Calculated properties

Calculations on triclinic Cd2Mg4TeSe5 (P1) with revTPSS yield an average electron effective mass of 0.17 m_e.
With DFT-PBEsol, we obtain for CrZrWN3 (P3m1) an electronic DOS in a window of about ±0.2 eV centered on the Fermi energy of 0.446 states/eV per atom, a G_Hill of 170.3 GPa, an isotropic Young's modulus in the Voigt–Reuss–Hill (VRH) scheme of 433.6 GPa, a c11 of 576.4 GPa, a c12 of 174.9 GPa and a c13 of 170.0 GPa.
Calculations on cubic SnCo2Mn (Fm-3m) (+2.25% shear, axes [110] and [001]) with PET-OMat-S (machine-learned potential) yield a lowest Γ-point phonon frequency excluding acoustic modes (imaginary reported as negative) of 198.3 1/cm.
With PET-OMat-S (machine-learned potential), we obtain for diamond cubic Sn (ε_[001] = +0.8%, uniaxial) an average volume per atom of 36.9 Å³ per atom. Experimentally, unstrained Sn (Fd-3m) has a volume of 34.19 Å³/atom (diffraction).
Calculations on Zn3CdIn2P2N8 (P1) with hybrid DFT (HSE06) yield an average volume per atom of 12.0 Å³ per atom.
With hybrid DFT (HSE06), we obtain for tetragonal PtRu (I4_1/amd) (remark: doubtful: it includes the strain energy of another functional's geometry) a formation enthalpy of 0.04 eV per atom.
Calculations on Ba2LaTaO6 (R-3) (-3% biaxial strain in the (0001) plane) with vdW-DF2 yield a strain-induced change in total energy of 20.23 meV atom⁻¹ and a half-trace of the in-plane stress tensor (compression negative) of -5.993 GPa.
With DFT (r2SCAN), we obtain for Ga3AsSb2 (I-4m2) a calculated Eg (direct) of 0.301 eV.
With hybrid DFT (HSE06), we obtain for monoclinic ordered InP0.2As0.4Sb0.4 (C2/m) (+2.25% shear, axes [001] and [010]) a calculated bandgap of 0.00 eV.
With HSE03, we obtain for hexagonal Co2CuAgO4 (P-6m2) a calculated Eg (direct) of 2.865 eV.
With DFT (LDA), we obtain for BaS2 (I4/mcm) (on the lattice of SrS2) a calculated bandgap of 0.84 eV. In the lab, BaS2 (C2/c) shows a band gap of 2.72 eV (nanostructure, diffuse reflectance).
With hybrid DFT (HSE06), we obtain for HgZn2SeTe2 (Imm2) (+0.5% uniaxial strain along [010]) a calculated Eg (direct) of 1.048 eV, a strain-induced change in total energy of 0.134 meV atom⁻¹ and a longitudinal stress in uniaxial tension (+) or compression (−) of 0.295 GPa.
With hybrid DFT (HSE06), we obtain for tetragonal Au2ScMg (P4/mmm) (remark: doubtful: it includes the strain energy of another functional's geometry) a formation enthalpy of -0.73 eV per atom.
Calculations on In2Ga2S3Se (R3m) with vdW-DF3-opt2 (remark: doubtful: it includes the strain energy of another functional's geometry) yield a formation enthalpy of -0.61 eV per atom.
Calculations on trigonal ThCu2Sb2 (P-3m1) (lattice parameters set to Na2ThSb2 values) with DFT (r2SCAN) yield a lowest Γ-point phonon frequency excluding acoustic modes (imaginary reported as negative) of 74.77 1/cm.
Calculations on trigonal SnAgKCl6 (P312) with hybrid DFT (HSE06) yield a calculated bandgap of 3.36 eV.